First-principles data

- lithium hafnium bromide (Li2HfBr6) in P-31m, trigonal: r2SCAN+D3(BJ) average volume per atom 26.7 Å³ per atom
- cesium gold rhodium chloride (Cs2AuRhCl6) in Fm-3m, cubic: PET-OMat-S (machine-learned potential) average volume per atom 27.2 Å³ per atom
- 3R-tantalum(IV) sulfide, -1% biaxial strain parallel to (0001): BEEF-vdW average volume per atom 20.7 Å³ per atom [observed: unstrained TaS2 (Fmm2): volume = 35.06 Å³/atom (diffraction)]
- barium yttrium manganese phosphide (BaYMn4P4) in P4/mmm, tetragonal, 3 GPa: r2SCAN (remark: doubtful) average volume per atom 16.2 Å³ per atom
- beryllium mercury sulfide (BeHg3S4) in P-43m, cubic: HSE06 average volume per atom 22.5 Å³ per atom
- RuIrNi4Al2C in P4/mmm, +1.2% uniaxial strain along [110]: SevenNet-0 (machine-learned potential) average volume per atom 11.8 Å³ per atom
- Ga4NAs3 in Cm: GFN1-xTB (tight binding) average volume per atom 20.8 Å³ per atom
- C4H8N2O2Se in P-1, triclinic, +1% biaxial strain parallel to (010): HSE06+D3 average volume per atom 10.0 Å³ per atom
- potassium calcium tantalum oxide (KCaTa2O6) in Fm-3m, cubic: PBEsol average volume per atom 12.7 Å³ per atom
- Cd5HgS3TeSe2 in Cm, monoclinic: HSE06 average volume per atom 28.3 Å³ per atom
- intermetallic FePt2Ga in I4/mmm, tetragonal, uniaxial strain ∥ [001]: -1%: PET-OMat-S (machine-learned potential) average volume per atom 14.4 Å³ per atom
- magnesium silver chloride (MgAgCl3) in R-3, rhombohedral: r2SCAN average volume per atom 22.2 Å³ per atom
- strontium magnesium selenide (Sr2MgSe3) in P-3m1, trigonal: HSE06 average volume per atom 27.0 Å³ per atom
- ordered ScTe0.5S0.5 in R3m, rhombohedral, +1% biaxial strain parallel to (10-10): PET-OMat-S (machine-learned potential) average volume per atom 21.6 Å³ per atom
- cesium rubidium copper fluoride (CsRbCu2F6) in I422, tetragonal, 6 GPa: r2SCAN average volume per atom 13.5 Å³ per atom
- Fe13Ge3 in Pm-3m, +3% uniaxial strain along [111]: PET-OMat-S (machine-learned potential) average volume per atom 11.9 Å³ per atom
- lithium chromium oxide (Li3CrO8) in I-42m, tetragonal: PBEsol average volume per atom 9.7 Å³ per atom
- wurtsalt ZnZrN2: HSE06 average volume per atom 12.2 Å³ per atom
- hafnium molybdenum titanium oxide (Hf2MoTiO8) in C222, orthorhombic: optPBE-vdW average volume per atom 13.3 Å³ per atom
- Sb3S2 in I4/mmm, tetragonal: optB88-vdW average volume per atom 25.9 Å³ per atom
- CuCr2S4 (copper thiochromite) in I41/amd, tetragonal, -1% biaxial strain parallel to (001): PBEsol average volume per atom 16.1 Å³ per atom [observed: unstrained CuCr2S4 (Fd-3m): volume = 16.91 Å³/atom (diffraction)]
- Br (bromine) in C2/m, monoclinic, 4 GPa: LDA average volume per atom 25.3 Å³ per atom [observed: Br (Cmce) at ambient pressure: volume = 31.89 Å³/atom (5 K, diffraction)]
- intermetallic TaCu6Al5 in Cmmm, orthorhombic, +2.4% biaxial strain parallel to (001): r2SCAN+SOC average volume per atom 13.5 Å³ per atom
- lead zirconium tin oxide (PbZrSn2O7) in P21/m, monoclinic: PBEsol average volume per atom 14.4 Å³ per atom
- intermetallic TaCo2 in Fd-3m, cubic: optPBE-vdW average volume per atom 12.7 Å³ per atom [observed: volume = 12.59 Å³/atom (diffraction)]
- TiMo3Se2Te6 in P3m1, trigonal, -0.5% biaxial strain parallel to (0001): r2SCAN+rVV10 average volume per atom 24.7 Å³ per atom
- Cs3SeO4F in I4/mcm, tetragonal: SevenNet-0 (machine-learned potential) average volume per atom 23.7 Å³ per atom
- Mg6GeO8 in Fm-3m, +0.8% biaxial strain in the (001) plane: HSE06 average volume per atom 9.9 Å³ per atom
- intermetallic Mn5Co6Ga in Cmmm, orthorhombic: HSEsol (remark: doubtful: the cell isn't fully relaxed) average volume per atom 12.6 Å³ per atom
- IrCo2PdGa4 in R-3m: HSE06 (remark: doubtful) average volume per atom 13.6 Å³ per atom
- Mn2RuC6As6 in P-31m: r2SCAN (remark: not the ground state) average volume per atom 22.0 Å³ per atom
- intermetallic WFePt6 in P4/mmm, tetragonal: HSE06 average volume per atom 14.9 Å³ per atom